First-principles data

| Crystal | Space group | System | Method | Remark | Result | measured |
|---|---|---|---|---|---|---|
| Al2 Rh1 Ti1 | I4/mmm, tetragonal | - | SevenNet-0 (machine-learned potential) | doubtful | formation energy from the elements -0.68 eV/atom | - |
| Se1 Sn1 Te1 | P3m1, trigonal | P = 2 GPa | PBE+D3(BJ) | - | lattice parameter a 4.086 Å; cell length c 5.439 Å; crystallographic density D$_x$ 6.870 g/cm^3; average nearest-neighbour interatomic distance 2.874 Å | - |
| C1 N1 Ta1 Zr1 | R3m, rhombohedral | - | PET-OMAD-S (machine-learned potential) | - | volume per atom 11.4 A^3/atom | - |
| rock-salt ZrN | Fm-3m | +3% biaxial strain in the (001) plane, other dimensions held | LDA | without LO-TO splitting | highest phonon wavenumber at q = 0 (without LO–TO splitting) 505 cm-1 | - |
| S1 Se5 Zn6 | R3, rhombohedral | - | r²SCAN+D3(BJ) | - | formation energy from the elements -0.85 eV/atom | - |
| rutile zinc fluoride | - | - | PBE | doubtful | reciprocal of the direction-averaged inverse hole effective mass 3.414 m_e | - |
| rhombohedral TiBiSc2O6 | R3, No. 146 | constrained to the TiBiFe2O6 lattice | PBEsol | - | largest atomic spin magnetic moment 0.208 μB | - |
| manganese aluminum | Pm$\bar{3}$m, cubic | - | r2SCAN | - | density of states within about 0.2 eV of the Fermi energy 0.506 states/eV per atom; average electron speed at the Fermi level 5.509 10⁵ m/s; near-E$_F$ spin polarization -42.43 %; largest atomic spin magnetic moment 3.362 μB | MnAl (τ, P4/mmm): ordered moment = 1.94 μB (for Mn) |
| ilmenite NaSbO3 | R-3 | -1.2% biaxial strain in the (0001) plane | PET-OMAD-S (machine-learned potential) | - | volume per atom 13.0 A^3/atom | unstrained NaSbO3 (R-3): volume = 12.92 Å³/atom (diffraction) |
| Nb1 Si4 Ti2 V1 | Pmmm, orthorhombic | - | LDA | doubtful: it includes the strain energy of another functional's geometry | formation energy from the elements -0.49 eV/atom | - |
| Ba1 I1 P1 | Cc, monoclinic | -2.4% equibiaxial strain in (100) | PBEsol | doubtful | maximum first-shell bond length around barium 3.549 Å | - |
| Hg1 Pb4 Se5 | I4/mmm, tetragonal | - | GFN1-xTB (tight binding) | - | arithmetic mean of the Voigt and Reuss shear moduli 40.37 GPa; Young's modulus (Voigt–Reuss–Hill average) 105.0 GPa; C$_{11}$ 144.3 GPa; C$_{12}$ 108.2 GPa; C$_{13}$ 11.02 GPa; C$_{33}$ 240.6 GPa | - |
| Hg1 S1 Te1 Zn1 | P3m1, trigonal | +0.75% equibiaxial strain in (0001) | revPBE | - | volume per atom 29.8 A^3/atom | - |
| Al1 Hf1 N3 Ti3 | P$\bar{3}$m1, trigonal | - | LDA | - | lattice parameter a 2.995 Å; cell length c 23.50 Å; crystallographic density D$_x$ 7.116 g/cm^3; average nearest-neighbour interatomic distance 2.180 Å; smallest first-neighbour distance of titanium 2.049 Å; maximum first-shell bond length around titanium 2.120 Å | - |
| Cu1 S2 Zn1 | C2/m, monoclinic | - | PBEsol | - | volume per atom 16.1 A^3/atom | - |
| CuInSi | I4mm | - | r²SCAN+rVV10 | - | calculated band gap E$_g$ 0.00 eV | - |
| C1 Ge2 Si1 | P3m1, trigonal | - | rev-vdW-DF2 | - | crystallographic density D$_x$ 4.652 g/cm^3; average nearest-neighbour interatomic distance 2.100 Å; lattice parameter a 3.123 Å; cell length c 7.836 Å; mean first-shell distance at the Si site 2.511 Å | - |
| RbNaBi2O4 | C2 | - | SevenNet-0+D3(BJ) (machine-learned potential) | doubtful: it relaxed to a cell whose proportions differ from the given one's by over 8% | formation energy from the elements -1.42 eV/atom | - |
| Cs4ZnCl6 | Im-3m | +3% uniaxial strain along [001], other dimensions held | PBEsol | - | calculated minimum direct band gap 4.070 eV | - |
| Co2 Fe3 Pd2 | R3m, rhombohedral | [0001] axis strained uniaxially by -1.2% | LDA | - | net magnetization 1.55 μ_B/atom | - |
| Ag2HgGeS4 | I-4 | - | PBE0@PBE | - | calculated band gap E$_g$ 2.09 eV | - |
| ordered Hf$_{0.8}$Zr$_{0.2}$C | R$\bar{3}$m, rhombohedral | -2.25% equibiaxial strain in (0001) | PBE | - | density of states within about 0.2 eV of the Fermi energy 0.140 states/eV per atom | - |
| kosmochlor (NaCrSi$_2$O$_6$) | - | - | r2SCAN | - | net magnetization 0.30 μ_B/atom | - |
| Al3 As5 Ga3 Sb1 | P3m1, trigonal | +3% equibiaxial strain in (10$\bar{1}$0) | SevenNet-l3i5 (machine-learned potential) | - | volume per atom 25.7 A^3/atom | - |